Calculated properties

compound	symmetry	theory	remark	formation energy [eV per atom]	observed
ordered Ga0.8Al0.2P	Imm2	SevenNet-l3i5 (machine-learned potential)	-	-0.47	-
Cd2Hg3Se6Zn	Cm	PBE+D3(BJ)	-	-0.36	-
C4PdPtRb4	C2/m	AM05	doubtful: it includes the strain energy of another functional's geometry	0.05	-
ordered Sn0.75Si0.25S2	C2	revPBE	-	-0.36	-
SiTi	Cmmm	PET-OMat-S (machine-learned potential)	-	-0.54	SiTi (Pnma): formation enthalpy = -143 kJ/mol (mass spectrometry)
HfGeO4	I41/a	SevenNet-0 (machine-learned potential)	-	-2.64	-
Ge3HfN8Sn4	Pm	LDA	-	-0.40	-
Zn2CdSSe2	P1	PBE	doubtful: it includes the strain energy of another functional's geometry	-0.68	-
Ge3Si3N8	Cc	LDA	doubtful: it includes the strain energy of another functional's geometry	-1.05	-
ordered In0.2Ga0.8As0.6Sb0.4	Cm	PBE	-	-0.24	-
In2PBr	Pmn21	PET-OMat-S+D3(BJ) (machine-learned potential)	-	-0.36	-
Al6As8BGa	P3m1	MS2	doubtful: it includes the strain energy of another functional's geometry	-0.40	-